compound; space group; case; theory; mean atomic volume [Å^3/atom]; measured
Ti4CN3; No. 65; -; DFT-PBE; 9.7; -
CdAg2Sn; Fm-3m; -; DFT-PBEsol; 19.7; -
Mn3Co6Zn2Sb; P-3m1; -; DFT-PBE; 12.2; -
RuNiGe4; R-3m; +1% uniaxial strain along [11-20]; PET-MAD-S 1.6 (machine-learned potential); 16.0; -
ScYSi2O7; No. 5; -; DFT-PBE; 12.4; -
MgCdSSe; No. 25; -; DFT-r2SCAN; 25.7; -
TiHfPb2O6; No. 99; -; DFT-PBE; 13.9; -
VTaO5; No. 6; -; DFT-PBEsol; 12.3; VTaO5 (Pnma): volume = 16.19 Å³/atom (diffraction)
AlGaInP3; No. 8; +1.6% biaxial strain in the (100) plane; GFN1-xTB (tight binding); 23.6; -
In2ZnO4; No. 62; -1.2% uniaxial strain along [100]; MACE-MPA-0 (machine-learned potential); 13.5; -
Ti3HfO8; No. 12; -1.5% uniaxial strain along [001]; DFT-r2SCAN; 10.9; -
Sn5CuNi4; No. 83; -; vdW-DF; 18.7; -
HfTaN2; Amm2; +2% uniaxial strain along [001]; PET-OMat-S (machine-learned potential); 11.3; -
Pd2Si; No. 189; -; DFT-PBEsol; 13.9; volume = 13.94 Å³/atom (diffraction)
TaHfC2; No. 8; -; DFT-r2SCAN; 11.7; -
AgCo9; No. 38; -; EAM (force field); 11.8; -
Cd2SSe; No. 123; -; SevenNet-0 (machine-learned potential); 22.4; -
Mo4SSe3Te4; No. 156; -0.8% biaxial strain in the (0001) plane; DFT (LDA); 21.5; -
NaCl; No. 194; started as wurtzite; PBE+D2; 28.1; NaCl (Fm-3m): volume = 22.43 Å³/atom (298 K, diffraction)
TiHfSe4; No. 115; at 4 GPa; DFT-PBE; 21.7; -
GaBAsSb; No. 71; -; DFT-PBEsol; 18.1; -
Bi2Cs3; No. 15; +1% uniaxial strain along [100]; MACE-MPA-0 (machine-learned potential); 53.7; unstrained Bi2Cs3 (C2/c): volume = 50.91 Å³/atom (293 K, diffraction)
KRbCd2O3; R-3m; -; DFT-PBE; 29.9; -
AlSb; -; -1.5% uniaxial strain along [001]; SevenNet-0 (machine-learned potential); 30.1; unstrained AlSb (F-43m): volume = 28.86 Å³/atom (diffraction)